Computed values

Compound, Symmetry, System, experiment, Theory, Remark, Result
CdPbS2, Cm, uniaxial [001] strain of -0.75%, -, DFT-PBE, -, V/N 23.7 Å3/atom
ScGaAl6N8, C2/m, "+1.5% biaxial strain in the (100) plane, other dimensions held", -, AM05, -, calculated band gap 2.57 eV
CoMnHf2, I4mm, -, -, SevenNet-l3i5 (machine-learned potential), -, E_f -0.35 eV/atom
Na7LiO4, C2/m, -, -, DFT-PBEsol, -, E_f -1.21 eV/atom
InLuO3, R-3, -, -, DFT-r2SCAN, -, V/N 13.3 Å3/atom
Bi2Se2Te, -, "2D sheet, under an in-plane biaxial strain of -0.8%", -, HSE06@PBE, -, calculated band gap 1.77 eV
tetragonal tungstia, P4/nmm, -, volume = 13.83 Å³/atom (diffraction), PET-MAD-S 1.6 (machine-learned potential), -, V/N 13.9 Å3/atom
HfMoNi, Imma, -, -, DFT-PBEsol, -, V/N 15.5 Å3/atom
Zr3HfS8, P-4m2, -, -, DFT-PBE, -, V/N 20.7 Å3/atom
Cd2PbTe3, P3m1, -, -, DFT-PBEsol, -, V/N 37.8 Å3/atom
TaNbO5, P2/m, +1% biaxial strain in the (100) plane, -, DFT-PBEsol, -, V/N 12.4 Å3/atom
Pt3Cu3Al2, R-3m, -, -, EAM (force field), doubtful: it relaxed to a cell whose proportions differ from the given one's by over 8%, V/N 13.6 Å3/atom